Calculated properties

GGA-PBEsol predicts that SrGeN2O8 in C2/m has an average electron effective mass of 0.64 m0. GGA-PBEsol gives TaLaBa2O6 in C2/m (-1% biaxial strain in the (001) plane) a theoretical VBM–CBM gap of 3.58 eV. HSE06 hybrid DFT predicts that WNbTa2O6 in R3 has a volume of 11.2 Å^3/atom. GFN1-xTB (tight binding) predicts that open-framework Si (Si24) in Cmcm (-1% biaxial strain in the (010) plane) has a lowest zone-center optical phonon frequency (negative if imaginary) of 43.77 cm^-1. r2SCAN meta-GGA predicts that SnGaAl3As2Se in Cm has a hole effective mass (harmonic mean over directions) of 0.452 m0, a frequency of the highest optical mode at Γ in the computed cell of 361.1 cm^-1 and a formation energy referenced to the I-42m phases of Ga4SnAs2Se and Al4SnAs2Se of -0.950 meV/atom. r²SCAN+D3(BJ) predicts that Al2Te5 in Cmc21 (+1% biaxial strain in the (001) plane) has an energy relative to the unstrained structure of 1.135 meV/atom and an average of the two in-plane principal stresses (tension taken as positive) of 0.541 GPa. r²SCAN+D3(BJ) gives ZrTi2S4Se2 in P3m1 (+0.5% biaxial strain in the (0001) plane) an energy relative to the unstrained structure of 0.465 meV/atom and an average of the two in-plane principal stresses (tension taken as positive) of 0.774 GPa. SevenNet-l3i5 (machine-learned potential) predicts that sphalerite-type cadmium(II) selenide (-1.5% uniaxial strain along [110]) has a volume of 29.8 Å^3/atom. When unstrained CdSe (P63mc) is measured, the volume is 28.05 Å³/atom (diffraction).